Computed values

When YCo4Si in Cmmm is calculated with r2SCAN meta-GGA, the magnetization M is 0.00 μB per atom. When YCo4Si (hexagonal CaCu5-type, P6/mmm) is measured, the saturation moment per atom is 0.4483 μB (powder, 5 K, SQUID magnetisation).